Simulation summary

r2SCAN+rVV10 gives Sn24Ge7WTe32 (space group R3m, rhombohedral) a mean atomic volume of 31 A^3/atom.
In experiments on Ga2AsP (alloy, F-43m), the band gap is 2.0 eV (300 K). In experiments on GaP0.5As0.5 (alloy, F-43m), the smallest direct gap is 2.04 eV (polycrystal, 1e+17 carriers per cm³, 300 K, electroreflectance). HSE06 predicts that CuAu-ordered Ga2AsP (space group P-4m2) has a computed direct gap Eg^dir of 1.96 eV and a computed band-gap energy (incl. SOC) of 1.81 eV.
HSE06 gives Sn2BaP2 (space group R-3m, rhombohedral) a computed direct gap Eg^dir of 0.92 eV and a computed band-gap energy (incl. SOC) of 0.67 eV.
r2SCAN+U gives Cu4Al7SiO16 (space group P2/m) an E_f of -2.6 eV/atom.
r²SCAN predicts that CdSiP2 (space group I-42d, tetragonal) has a hydrogenic donor binding energy of 35.3 meV, an effective donor Bohr radius aD of 16.8 Å and a static dielectric constant for point-charge screening of 12.1.
Experimentally, Al2Cu3 (δ) has a density of 6.25 g/cm³. r²SCAN gives Al2Cu3 (space group R-3m, rhombohedral) a theoretical density of 6.45 g cm⁻³, a formation energy with respect to competing phases of 39 meV/atom, a cohesive energy per atom of 3.97 eV/atom and a DOS at the Fermi level of 0.16 per eV per atom.
RPBE gives a (001)-oriented SnCdCu2Se3S surface (space group Cm, monoclinic) (remark: relaxed again to a volume 9% larger than its try's) a RPBE adsorption energy of H of 0.69 eV.
r²SCAN predicts that Ir5Co3 (space group C2/c, monoclinic) has a mean atomic volume of 13 A^3/atom.
r2SCAN+U+rVV10 gives CuZnO3H3Cl (space group P2_1/m, monoclinic) a theoretical density of 3.66 g cm⁻³ and a formation energy with respect to competing phases of 1 meV/atom.
r2SCAN+rVV10 gives a (041)-oriented Bi2Hf3Sb surface (space group Cmcm, orthorhombic) a specific surface energy of 1.1 J/m².
HSEsol predicts that TaTiKO5 (space group Pnma, orthorhombic) has a computed direct gap Eg^dir of 4.89 eV, a theoretical density of 5.24 g cm⁻³ and a formation energy with respect to competing phases of 27 meV/atom.
r²SCAN predicts that MoInO4 (space group Cmmm, orthorhombic) (remark: the magnetic order is undecided) has a net spin moment of 0.2 μB/atom.